{"formula": "YFe3Ga4O12", "sg": "C2", "xc": "PBE+U", "formation enthalpy [eV/atom]": -2.1}
{"formula": "silicon(IV) selenide", "sg": "Pa-3", "xc": "r²SCAN+D3(BJ)", "average volume per atom [Å3/atom]": 19, "observed": "SiSe2 (Ibam): volume 28.25 Å³/atom (diffraction)"}